Simulation summary

Calculations on PrCoGe<sub>3</sub> (space group I4mm) with phonons alone in r2SCAN, at 300 K yield an electron mean free path λ at 300 K (r2SCAN) of 7.9 nm.
Calculations on CaAcZn2 (space group Fm-3m) with r2SCAN yield an average volume per atom of 27.4 Å³ per atom.
Calculations on Co<sub>20</sub>Al<sub>3</sub>B<sub>6</sub> (space group Fm-3m) with r2SCAN yield a max. atomic moment of 1.51 Bohr magnetons, a saturation magnetisation μ_0M_s of 0.96 T and an energy advantage of parallel spin alignment over the best alternative arrangement of 56 meV per magnetic atom. When it is measured, the ordered moment is 0.6 μB (for Co, thermomagnetic measurement) and the saturation moment per atom is 0.462 μB (tau (Cr23C6 type), per Co atom, extrapolated to 0 K and infinite field).
Calculations on DyGaO3 (space group Pnma) with HSE06 (remark: 4f levels left out) yield a calculated direct band gap of 5.83 eV.
Calculations on Li<sub>2</sub>MoBr<sub>6</sub> (space group R-3) with r2SCAN+U+rVV10 yield a total magnetic moment per atom of 0.22 μB per atom.
With r2SCAN, we obtain for ZrPd<sub>2</sub>P<sub>2</sub> (space group P-3m1) a ρ<sub>ph</sub>(300 K) along the best-conducting direction (r2SCAN, SOC-corrected where applicable) of 20.94 micro-ohm cm.
With r2SCAN+rVV10, we obtain for Sc<sub>2</sub>GeSe (space group I4<sub>1</sub>/amd) a total magnetic moment per atom of 0.00 μB per atom.
With HSE06, we obtain for Ba<sub>2</sub>CuO<sub>3</sub> (space group Immm) a calculated band-gap energy of 2.50 eV.
Calculations on Ga<sub>2</sub>Te<sub>3</sub> (space group Cc) with PBEsol yield a maximum longitudinal piezoelectric stress coefficient of 0.25 C m⁻², a highest longitudinal piezoelectric charge constant of 4.4 pC/N, a highest longitudinal piezoelectric g constant of 33.6 mV m/N, a largest shear component of the piezoelectric tensor d<sub>ij</sub> of 9.1 pC/N, a hydrostatic charge constant (d<sub>h</sub>) of 4.15 pC/N and a maximum thickness-mode coupling k_t² for longitudinal bulk acoustic waves of 0.8 %.
Calculations on Zr<sub>3</sub>Al<sub>3</sub>C<sub>5</sub> (space group P6<sub>3</sub>/mmc) with r2SCAN yield a spectral width of the transparent region above the lowest plasmon frequency of 0.14 eV, a hyperbolic bandwidth of 0.73 eV, a C* value in CIELAB colour space of 9, a L* value of 59.3, a CIE a* of 6 and a CIE b* of -7.
Calculations on RbSm<sub>2</sub>CuS<sub>4</sub> (space group Cmcm) (wavelength: 225) with HSE06 yield a real part of the complex refractive index at 225 nm from HSE06 bands of 2.30 and a birefringence Δn (λ = 225 nm, HSE06 bands) of 0.384.
With r2SCAN, we obtain for ScHf<sub>4</sub>N<sub>5</sub> (space group I4/m) a total magnetic moment per atom of 0.00 μB per atom.
Calculations on the (11-1) KCrSnS<sub>4</sub> surface (space group Pm) with r2SCAN yield a surface energy per unit area of 0.45 J m-2.
Calculations on the (132) Mg<sub>4</sub>CdTe<sub>5</sub> surface (space group I-4) with r2SCAN+rVV10 yield a surface energy per unit area of 0.45 J m-2.
With PBEsol, we obtain for La4Ti3O12 (space group R-3) a density ρ of 6.46 g/cm3 and a decomposition energy ΔE<sub>d</sub> (compound minus competing phases) of 10 meV/atom.
With the Boltzmann equation for a metal (on r2SCAN's electron-phonon coupling, with PBEsol's spin-orbit correction), we obtain for SrIrP (space group P2<sub>1</sub>3) a conduction-electron mean free path at 300 K calculated with r2SCAN plus any correction for spin-orbit interaction of 8.8 nm, an intrinsic (phonon-limited) resistivity ρ at 300 K of 47.66 micro-ohm cm, a line resistivity at 8 nm linewidth and 300 K (square cross-section, r2SCAN with any spin-orbit coupling correction) of 82.7 micro-ohm cm, an electron Drude lifetime τ<sub>D</sub> at T = 300 K from r2SCAN, with spin–orbit correction if any of 17.7 fs, a resistivity along the most resistive direction divided by that along the least resistive (r²SCAN, any spin-orbit correction included) of 1.00 and a ρ<sub>ph</sub>(300 K) along the best-conducting direction (r2SCAN, SOC-corrected where applicable) of 47.66 micro-ohm cm.